First-principles data

With TASK, we obtain for Hg3CdS4 (P-43m) (on the lattice of Pb3CdS4) a median optical transition energy E<sub>med</sub> of 2.782 eV.

With GGA-PBEsol, we obtain for Ti<sub>3</sub>VN<sub>2</sub> (#74) a DOS within ~0.4 eV of E<sub>F</sub> of 0.583 states/eV per atom.

Calculations on Mg<sub>4</sub>VO<sub>5</sub> (#87) (spins up-up-down) with GGA-PBEsol yield a mean nearest-neighbor separation of 2.093 Å.

Calculations on TiMo<sub>3</sub> (#166) (+3% biaxial strain in the (11-20) plane) with LAK yield a DOS within ~0.2 eV of E<sub>F</sub> of 0.769 states/eV per atom and a mean Fermi speed of 5.326 10⁵ m/s.

With r²SCAN, we obtain for Pt<sub>4</sub>CoAl<sub>5</sub> (#123) a DOS within ~0.2 eV of E<sub>F</sub> of 0.369 states/eV per atom, a spin polarisation of the electronic states near the Fermi level of -1.83 % and a largest atomic spin magnetic moment of 0.948 μB.

With GGA-PBEsol, we obtain for Sr2Fe3O5 (Cmmm) (spins alternating (001) planes) a calculated E<sub>g</sub> of 0.00 eV.

With EAM (force field), we obtain for NiCu4 (I4/mmm) a minimum optical phonon frequency ω<sub>min</sub> at the Γ point (imaginary modes negative) of 104.4 cm⁻¹.

Calculations on CsInTlBi (#160) with LDA yield an atomic volume of 37.4 Å³ per atom.

With r²SCAN, we obtain for BaCu<sub>2</sub>O<sub>2</sub> (#141) an atomic volume of 16.5 Å³ per atom. In experiments on it, the volume is 16.48 Å³/atom (diffraction).

Calculations on CuRhF6 (P-31c) with r²SCAN (remark: doubtful: the gap is so narrow that the bands may be inverted) yield a hole eff. mass (directional harmonic avg.) of 0.771 m₀.

Calculations on HfPtGe (Pnma) (on the lattice of WPtGe) with PET-MAD-S 1.6 (machine-learned potential) yield a G<sub>VRH</sub> of 62.56 GPa, a Hill-averaged Young's modulus of 173.2 GPa, a Poisson's ratio from the Hill-averaged bulk and shear moduli of 0.384, an aggregate compressional wave velocity V<sub>P</sub> of 4.511 km/s, a polycrystalline transverse sound velocity of 1.957 km/s and a Debye temperature from elastic constants of 266.1 K.

Calculations on ordered Cd<sub>0.5</sub>Zn<sub>0.5</sub>Te (#115) (+2% uniaxial strain along [110]) with Stillinger-Weber (force field) yield an atomic volume of 31.2 Å³ per atom.

Calculations on Ca<sub>3</sub>ScPt<sub>4</sub> (#123) with SevenNet-0 (machine-learned potential) yield a minimum optical phonon frequency ω<sub>min</sub> at the Γ point (imaginary modes negative) of 32.45 cm⁻¹.

Calculations on wurtzite CdSe (P63mc) (-1.2% uniaxial strain along [1-100]) with r²SCAN yield an atomic volume of 28.8 Å³ per atom. Experiment gives unstrained CdSe (P63mc) a volume of 28.05 Å³/atom (diffraction).

Calculations on Mg<sub>2</sub>GeSiO<sub>6</sub> (#9) with LDA yield a hole eff. mass (directional harmonic avg.) of 2.334 m₀.

Calculations on ScSiO (R-3m) with HSE06 yield a calculated E<sub>g</sub> of 0.80 eV.

With PET-OMAD-S (machine-learned potential), we obtain for ordered In<sub>0.125</sub>Al<sub>0.875</sub>As (#25) an atomic volume of 23.5 Å³ per atom.

Calculations on TiWS<sub>2</sub>Se<sub>2</sub> (#164) (-0.5% biaxial strain in the (0001) plane) with rVV10 yield a DOS within ~0.4 eV of E<sub>F</sub> of 0.302 states/eV per atom, an E<sub>strain</sub> of 0.658 meV/atom and an average in-plane stress (tensile positive) of -1.040 GPa.

Calculations on Al2SbBi (R-3m) with r²SCAN yield a theoretical density of 6.451 g/cm3, a mean nearest-neighbor separation of 2.882 Å, a lattice parameter along the a axis of 4.078 Å, a lattice parameter c of 20.62 Å and a mean Al-site bond distance (CN = 6) of 2.917 Å.

Calculations on Ni<sub>3</sub>Al<sub>3</sub>Si (#166) with r²SCAN yield an elastic stiffness coefficient c<sub>33</sub> of 313.2 GPa, an elastic stiffness coefficient c<sub>44</sub> of 78.42 GPa, a Poisson's ratio from the Hill-averaged bulk and shear moduli of 0.269, an aggregate compressional wave velocity V<sub>P</sub> of 7.268 km/s, a polycrystalline transverse sound velocity of 4.086 km/s and a Debye temperature from elastic constants of 579.8 K.

With r2SCAN+D3(BJ), we obtain for Ni<sub>5</sub>AlSe<sub>2</sub> (#139) (+2.25% biaxial strain in the (001) plane) an atomic volume of 14.5 Å³ per atom.

With r²SCAN, we obtain for YGaN<sub>2</sub> (#156) (at 3 GPa) an atomic volume of 14.5 Å³ per atom.

With HSE06, we obtain for Cs<sub>4</sub>RbKAs<sub>2</sub> (#189) a formation energy of -0.32 eV atom⁻¹.

With vdW-DF-cx, we obtain for Ba<sub>2</sub>IrO<sub>4</sub> (#10) (remark: doubtful: it includes the strain energy of another functional's geometry) a formation energy of -1.95 eV atom⁻¹.